orthorhombic Ga4In2PAs5 in Pmm2, uniaxially strained by -1.2% along [001] by DFT (LDA) => calculated band gap 0.23 eV
rhombohedral GeSn2S3Se3 in R3 by HISS => calculated band gap 1.55 eV
tetragonal GaHg2AgS4 in I-42m, biaxially strained by +2% in the (001) plane, cell otherwise fixed by HISS+SOC => calculated band gap 1.62 eV
monoclinic Sc3Na2RbS6 in Cm, keeping the RbNa2Sc3Se6 lattice by DFT (PBEsol) (remark: doubtful: a control may not isolate what it is meant to, or may not be quite as described) => calculated band gap 1.96 eV
tetragonal ZrS in P4/nmm, (110) in-plane biaxial strain of -0.8% by HSE12s => calculated band gap 0.00 eV; vs expt.: unstrained ZrS (NaCl type, Fm-3m): band gap 0 eV (a metal, no gap)
monoclinic Rb2HOBr in P2_1/m, uniaxially strained by +0.5% along [001] by DSH => calculated band gap 7.55 eV
trigonal Sc2CH2 in P-3m1 by AM05 => calculated band gap 0.00 eV
orthorhombic PbLi2GeSe2S2 in Fmm2 by M06-SX => calculated band gap 3.01 eV
orthorhombic ordered Mg0.5Cd0.5Se0.5Te0.5 in I2_12_12_1 by revPBE0 => calculated band gap 2.86 eV
tetragonal MnCu2SiSe4 in I-42m, keeping the Cu2CdSiSe4 lattice by hybrid DFT (HSE06) => calculated band gap 1.73 eV
triclinic PbIn2CaI3Br3 in P1 by DFT (PBEsol) => calculated band gap 2.49 eV
rhombohedral AuRb2Cl in R3m by DFT (PBEsol) => calculated band gap 2.55 eV
rhombohedral B3AlPSb3 in R3m by hybrid DFT (HSE06) => calculated band gap 0.00 eV
triclinic ordered Cd0.5Zn0.5SiSb1.5P0.5 in P1 by DFT (r2SCAN) => calculated band gap 0.79 eV
huanzalaite (WMgO4) by hybrid DFT (HSE06) => calculated band gap 4.95 eV; vs expt.: band gap 4.06 eV (wolframite, monoclinic)
trigonal Ge5Si2C in P3m1, ε = +1.5% along [11-20], all other strain components zero by hybrid DFT (HSE06) => calculated band gap 0.00 eV
tetragonal perovskite TiBaO3, (110) in-plane biaxial strain of -0.8% by HISS+SOC => calculated band gap 4.03 eV; vs expt.: unstrained TiBaO3 (tetragonal, P4mm): band gap 3.3 eV
monoclinic ZrS3 in P2_1/m, (001) in-plane biaxial strain of -3.6% by SOGGA11 => calculated band gap 0.62 eV; vs expt.: unstrained ZrS3 (monoclinic, P21/m): optical gap 2.17 eV (single crystal, optical transmission)
MoSi2-type PdTi2, (100) in-plane biaxial strain of -3% by hybrid DFT (HSE06) => calculated band gap 0.00 eV
rhombohedral PbSnBa2O6 in R3 by hybrid DFT (HSE06) => calculated band gap 3.23 eV
tetragonal CoLi2Sr2O2S2 in I4/mmm, uniaxially strained by +1.5% along [001] by hybrid DFT (HSE06) => calculated band gap 0.00 eV
orthorhombic Pt5V3 in Amm2 by hybrid DFT (HSE06) => calculated band gap 0.00 eV
IrRu in R-3m by DFT (PBEsol) => calculated band gap 0.00 eV
triclinic NiLaO4 in P-1, uniaxially strained by -2% along [001] by HISS (remark: doubtful) => calculated band gap 3.23 eV
rhombohedral Pt4P3N5 in R3 by DFT (PBEsol) => calculated band gap 0.28 eV
orthorhombic AuCs3Br2 in Immm by TASK => calculated band gap 5.27 eV
orthorhombic ordered ScAl0.5Ga0.5 in Amm2 by hybrid DFT (HSE06) => calculated band gap 0.00 eV
monoclinic Ge2Zn3O5 in Cm by GW (G₀W₀@HSE06) => calculated band gap 3.91 eV
orthorhombic AlV2 in Cmcm, at p = 6 GPa by DFT (LDA) => calculated band gap 0.00 eV
trigonal ordered CuS0.25Se0.25Te0.5 in P3m1, (10-10) in-plane biaxial strain of +3% by HISS+SOC => calculated band gap 0.00 eV
cubic AlPd3 in Pm-3m by PBEsol+DMFT => calculated band gap 0.00 eV
monoclinic Ni2CuCo in P2/m by hybrid DFT (HSE06) (remark: doubtful: the cell isn't fully relaxed) => calculated band gap 0.00 eV